DFT results

| compound | symmetry | system | method | remark | result | measured |
|---|---|---|---|---|---|---|
| Ag5BiO5 | C2/m | - | DFT (PBEsol) | - | mean atomic volume 14.1 Å3/atom | - |
| Zn6SSe2Te3 | Aem2 | - | r²SCAN+rVV10+SOC | doubtful: it includes the strain energy of another functional's geometry | formation energy from the elements -0.66 eV atom⁻¹ | - |
| C2H6Mg | P21/c | - | mTASK | - | harmonic mean of the directional hole effective masses 1.535 m_0 | - |
| FeCoPt2Ni2 | P-6m2 | at 6 GPa | DFT (PBEsol) | - | DOS near EF (about ±0.2 eV) 0.834 states/eV per atom; spin polarisation of the electronic states near the Fermi level -64.22 %; highest spin moment of any atom 2.837 Bohr magnetons | - |
| NiAgIn4 | P4/mmm | - | DFT (LDA) | doubtful: it includes the strain energy of another functional's geometry | formation energy from the elements -0.11 eV atom⁻¹ | - |
| TiRuFe2 | P4/mmm | on the lattice of VRuFe2 | DFT (PBEsol) | - | net magnetic moment μ 0.63 μ_B/atom | - |
| C5H8F4N2O | C2/c | +1.5% biaxial strain in the (001) plane, other dimensions held | HSE06+D3(BJ) | - | calculated E_gap 6.43 eV | - |
| η-AuSn4 | Ccce | - | PET-MAD-S 1.6 (machine-learned potential) | - | mean atomic volume 25.6 Å3/atom | AuSn4 (Aea2): volume 24.84 Å³/atom (diffraction) |
| Co2AlInO8 | P-1 | - | PET-OMat-S (machine-learned potential) | - | modulus of rigidity (Hill average) 76.20 GPa; E_Hill 198.1 GPa; Poisson's ratio (Hill) 0.300; aggregate compressional wave velocity VP 7.090 km s⁻¹; S-wave velocity of the polycrystalline material 3.791 km s⁻¹; Debye temperature (elastic) 582.9 K | - |
| Hf3ZrSi2Te2 | P3m1 | - | hybrid DFT (HSE06) | - | mean atomic volume 21.5 Å3/atom | - |
| Sc2Se3 (scandium(III) selenide) | Pnma | - | rev-vdW-DF2 | doubtful: the gap is so narrow that the bands may be inverted | electron effective mass m* 0.59 m_0 | - |
| Ti2Cr2C3 | R3m | - | DFT (r2SCAN) | doubtful: it includes the strain energy of another functional's geometry | formation energy from the elements -0.35 eV atom⁻¹ | - |
| Sr3Sn2GeF18 | R32 | - | GW (G0W0@r²SCAN) | - | calculated Eg (direct) 10.19 eV; median photon energy hν for optical transitions 19.31 eV | - |
| Fe3Rh4Si | I4/mmm | - | HISS | - | calculated E_gap 0.00 eV | - |
| RbKHgSb | F-43m | - | WC | - | DOS near EF (about ±0.2 eV) 0.547 states/eV per atom; Fermi-surface average of vF 3.658 10⁵ m/s | - |
| delafossite PdCoO2 | - | +1.5% shear strain between [1-100] and [0001] | rev-vdW-DF2 | - | DOS near EF (about ±0.2 eV) 0.180 states/eV per atom; Fermi-surface average of vF 4.830 10⁵ m/s; strain energy per atom 0.399 meV atom⁻¹; shearing stress 0.819 GPa | - |